crystal	symmetry	system	observed	method	remark	result
rhombohedral ordered In₀.₂Ga₀.₈P₀.₄As₀.₆	R3m, rhombohedral	pressure: 2 GPa	-	DD-r2SCANH	-	calculated direct gap E_g,dir 1.644 eV
CrFeCoSn	F-43m	-	-	PET-OMat-S (machine-learned potential)	-	bulk modulus K 127 GPa
B19 IrW	-	-1.5% isotropic strain within the (100) plane	unstrained IrW (Pmma): volume 14.78 Å³/atom (diffraction)	MS1	-	cell volume per atom 14.3 Å³ per atom
trigonal MgCa₂BaSi₂O₈	P-3, trigonal	-	volume 12.38 Å³/atom (diffraction)	DFT (LDA)	-	cell volume per atom 11.9 Å³ per atom
orthorhombic AlCoCuNi intermetallic	Pmmm, orthorhombic	-	-	hybrid DFT (HSE06)	doubtful	heat of formation -0.28 eV per atom
CuAl2-type In2Cu	I4/mcm	-	-	hybrid DFT (HSE06)	-	lowest zone-centre optic mode frequency (negative when imaginary) 68.43 cm⁻¹
tetragonal TiSi₂C₃	I-4m2, tetragonal	ε_[001] = -0.75%, uniaxial	-	DFT (LDA)	-	calculated direct gap E_g,dir 0.783 eV
RbLi2YCl6	R-3	-	-	TASK	doubtful	directional harmonic mean hole mass ⟨1/m_h*⟩⁻¹ 1.963 m_e